First-principles data

HSE06+D3(BJ) predicts that WSTe (R3m) (R3m order with 40% unlike pairs) has a theoretical E_gap of 0.93 eV.
LAK predicts that SrAg₂Si₂ (I4/mmm) has a theoretical E_gap of 0.00 eV.
PBE predicts that HfTiO4 (Pmn21) (at 4 GPa) (remark: doubtful) has an electron effective mass of 1.64 m_0.
PBE predicts that K3Cl2Br (P-6m2) (P-6m2 order with 38% unlike pairs) has a cell volume per atom of 33.9 Å³ per atom.
PET-OMAD-S+D3(BJ) (machine-learned potential) gives In3GaSe3S (P3m1) (at 2 GPa) a softest optical mode frequency at q = 0 (negative if unstable) of 23.58 1/cm.
GW (G0W0 from PBE) predicts that BeZnSe₂ (P3m1) has a theoretical minimum direct band gap of 3.111 eV.
PBE0 gives CaTiO3 (Pm-3m) (on the lattice of SrTiO3) a theoretical minimum direct band gap of 4.555 eV. In experiments on unstrained CaTiO3 (orthorhombic perovskite, Pnma), the smallest direct gap is 3.5 eV (Gamma-Gamma, approximate).
PET-MAD-S 1.6 (machine-learned potential) gives MgZnO2 (R-3m) a cell volume per atom of 9.5 Å³ per atom.
r²SCAN predicts that Mn₆AuAlC₂ (P4/mmm) has a DOS at the Fermi level of 0.551 states/eV per atom, a spin polarization ratio near the Fermi energy of -10.45 % and a max. atomic spin moment ms of 3.099 μ_B.
PET-MAD-S 1.6 (machine-learned potential) gives BiCl₃ (Pm3̄m) a cell volume per atom of 39.4 Å³ per atom. Experimentally, BiCl3 (Pna21) has a volume of 27.58 Å³/atom (diffraction).
MACE-MPA-0 (machine-learned potential) predicts that Na₂Pt (P6₃/mmc) (remark: without LO-TO splitting) has a top zone-centre optical mode of 216 1/cm.
PBEsol gives Ba₂LaSbO₆ (R3̄) a mass per unit volume of 6.546 g/cm³, a nearest-neighbor distance averaged over all atoms of 2.194 Å, a lattice constant a of 6.125 Å, a lattice parameter c of 14.79 Å and an average La-site bond length (6 nearest neighbors) of 2.343 Å.
r²SCAN predicts that CaPbHf₂O₆ (Amm2) has a maximum first-shell bond length around hafnium of 2.194 Å.
LDA (VWN) gives Si₂CGe (P3m1) (-3.6% uniaxial strain parallel to [0001]) a theoretical E_gap of 0.00 eV.
PBEsol gives Ge₅Sn₃ (Pm) a cell volume per atom of 27.0 Å³ per atom.
HSE06@PBE gives Ca₂OsH₆ (Fm3̄m) a theoretical E_gap of 4.04 eV.
PBEsol predicts that Ba₂S₃ (I4₁md) (+1.5% uniaxial strain parallel to [001]) (remark: without LO-TO splitting) has a top zone-centre optical mode of 474 1/cm.
vdW-DF-cx gives CaSrNF (R3m) (+1% biaxial strain in the (0001) plane, other dimensions held) an energy relative to the unstrained structure of 1.939 meV/atom and a mean in-plane stress σ∥ (positive = tensile) of 1.751 GPa.
PET-MAD-S 1.6 (machine-learned potential) predicts that AgZnGaAs₂ (P2/m) has a softest optical mode frequency at q = 0 (negative if unstable) of -84.95 1/cm.
PET-OMat-S+D3(BJ) (machine-learned potential) predicts that InGaAlAs3 (Cm) has a softest optical mode frequency at q = 0 (negative if unstable) of 55.18 1/cm.
PET-OMat-S (machine-learned potential) predicts that Ti6AlBSb (P-6) has a G_Hill of 75.70 GPa, an E_Hill of 187.9 GPa, an elastic stiffness coefficient c11 of 218.1 GPa, an elastic stiffness coefficient c12 of 75.45 GPa, an elastic stiffness coefficient c13 of 78.92 GPa and an elastic stiffness coefficient c33 of 187.5 GPa.
PBEsol predicts that B2 RuAl (Pm3̄m) (-1.6% uniaxial strain parallel to [001]) has a density of states N(E) averaged over approximately EF ± 0.2 eV of 0.768 states/eV per atom, a mean carrier speed at the Fermi energy of 5.706 10⁵ m/s, an energy relative to the unstrained structure of 2.679 meV/atom and a uniaxial tensile stress (negative in compression) of -4.069 GPa.
PBE+D3(BJ) gives MoSTe (P3m1) (under biaxial strain of -0.5% in the (0001) plane) an out-of-plane strain normal to (0001) of 0.217 %.
PBEsol predicts that Na2ClBr (R-3m) has a static relative permittivity of 6.3.